First-principles data

[r²SCAN] LiPdBi (I4mm), (102) surface: E_surf = 0.56 J/m2
[r²SCAN] CaBi2O4 (C2/m): volume per atom = 17.3 Å^3/atom
[GGA-PBEsol] Ca3Ir4Ge4 (I-43m, no. 217), (310) facet (remark: perhaps lowered by a distortion): E_surf = 1.38 J/m2
[r²SCAN] Ti3SnO8 (P2/m, no. 10), Ag_{i}: Ag–host binding energy for a single guest atom = -3.98 eV, ΔV_rel(Ag_i) = 25.2 Å³, change in total magnetization of the cell upon insertion of one Ag atom = 1 Bohr magnetons
[r²SCAN] NiAs2O6 (P-31m, no. 162): crystal elongation from the Wulff construction = 1, formation energy E_f of 5 nm NPs = -1.223 eV/atom, equilibrium crystal shape (ECS) sphericity Ψ = 0.92
[HSE] Zn2HfO4 (C2/m, no. 12): theoretical direct band gap = 4.55 eV, theoretical band gap in the presence of spin-orbit coupling = 4.53 eV, mass density = 6.86 g/cm³, energy above the convex hull of competing phases = 56 meV per atom
[HSE] Ho12Si5S28 (P1): volume per atom = 20.7 Å^3/atom
[r2SCAN+U+rVV10] 2H-AuAlO2 (P63/mmc), (10-11) surface (remark: may be polar): E_surf = 1.63 J/m2
[r2SCAN+U] Ba3Fe3NbSi2O14 (P321): formation energy per atom = -2.79 eV/atom
[r²SCAN] MgZr2Cu (P4/mmm): volume per atom = 20.0 Å^3/atom
[r²SCAN] CoSn3 (I41/acd, no. 142): K0 = 53 GPa
[r2SCAN+rVV10] SrZn2As2 (P-3m1): volume per atom = 22.1 Å^3/atom
[r²SCAN] Ba3Al2N4 (Pnna), (101) surface: E_surf = 0.88 J/m2
[r²SCAN] Gd2Sn2O7 (Fd-3m, no. 227): volume per atom = 13.1 Å^3/atom
[r²SCAN] ThW2Si2C (P4/mmm, no. 123), (102) facet: E_surf = 2.02 J/m2
[GGA-PBEsol] Bi2O2Te (I4/mmm): mass density = 9.65 g/cm³, energy above the convex hull of competing phases = -42 meV per atom, Fermi-level density of states = 0.04 per eV per atom
[r²SCAN] Sc11Ru4 (Fm-3m, no. 225): K0 = 97 GPa
[r²SCAN] NaAl(CO3)F2 (Imma, no. 74): volume per atom = 12.4 Å^3/atom
[r²SCAN] NbIr (Pmma, no. 51): mass density = 14.92 g/cm³, energy above the convex hull of competing phases = 7 meV per atom, E_coh = 7.33 eV/atom, Fermi-level density of states = 0.77 per eV per atom [measured: NbIr (L1_0, P4/mmm): density 15.2 g/cm³]
[r²SCAN] Ni2HfSb (P63/mmc, no. 194): K0 = 151 GPa
[r²SCAN] MgTiN2 (I41/amd): volume per atom = 9.7 Å^3/atom
[r²SCAN] Ba3Sn2 (P4/mbm, no. 127): volume per atom = 43.2 Å^3/atom
[r²SCAN] Sn3Se4 (R-3m, no. 166): total magnetic moment per atom = 0.00 Bohr magnetons per atom
[HSE] α-B6O: theoretical direct band gap = 2.82 eV
[a search for surface states (r2SCAN)] SrMg2Ga2N4 (Cm, no. 8) (remark: a learned potential puts a cut that couldn't be used 0.44 J/m² lower): theoretical intrusion of empty surface bands into the bulk gap = 0.42 eV, theoretical in-gap extent of occupied surface states above the bulk VBM = 0.26 eV
[r²SCAN] ZnCoFe4O8 (R3m, no. 160) (remark: the magnetic order is undecided): total magnetic moment per atom = 0.93 Bohr magnetons per atom [measured: Co0.5Zn0.5Fe2O4 (alloy, Fd-3m): saturation moment per atom 0.8286 μB (nanostructure, 4 K, VSM to 10 T)]
[r2SCANh] GdTa3O9 (P21/m): band gap calculated with the r2SCANh hybrid functional = 4.68 eV, difference between the direct and fundamental band gaps (r2SCANh) = 0.16 eV
[r2SCAN+rVV10] C2N2S (Cmce, no. 64), (010) facet: E_surf = 0.11 J/m2
[r²SCAN] Hf2Re3Mn (P63/mmc): theoretical VBM–CBM gap = 0.00 eV
[r²SCAN] Ag2In2GeS6 (Cc), (11-1) surface (remark: may be polar): E_surf = 0.38 J/m2
[r²SCAN] Pd5TlAs (P4/mmm, no. 123), (001) facet (remark: on the Pd side of (001), nearest to Pd): r2SCAN H2S* dissociation barrier = 0.19 eV, E_ads(dissociated H2S, adjacent fragments, r2SCAN) = -1.40 eV, energy of the H2S dissociation transition state with the r2SCAN functional = -0.456 eV
[r2SCAN+rVV10, averaged at 300 K] α-NaAlO2 (R-3m): ⟨mh*⟩ = 3.02 m_e